Calculated properties

| Compound | Symmetry | experimental value | Functional | Volume [Å3/atom] |
|---|---|---|---|---|
| orthorhombic yttrium nickel silicide (YNiSi3) | Cmmm | YNiSi3 (Amm2): volume 16.59 Å³/atom (diffraction) | revTPSS | 15.9 |
| zircon (ZrSiO4) | - | volume 10.90 Å³/atom (diffraction) | vdW-DF2 | 11.6 |
| orthorhombic iron oxide (Fe4O5) | Cmcm | volume 9.94 Å³/atom (diffraction) | r2SCAN+rVV10 | 9.7 |
| orthorhombic potassium tetrathioantimonate | - | volume 29.12 Å³/atom (diffraction) | vdW-DF2 | 30.8 |
| DyAs | Fm-3m | volume 24.14 Å³/atom (diffraction) | B3LYP | 25.4 |
| α-dysprosium sesquisulfide | - | volume 21.40 Å³/atom (diffraction) | B3LYP | 22.5 |
| hcp gadolinium metal | - | volume 33.10 Å³/atom (diffraction) | rev-vdW-DF2 | 31.6 |
| orthorhombic strontium bismuth niobium oxide | Cmc2_1 | volume 13.53 Å³/atom (diffraction) | DFT-LDA | 13.2 |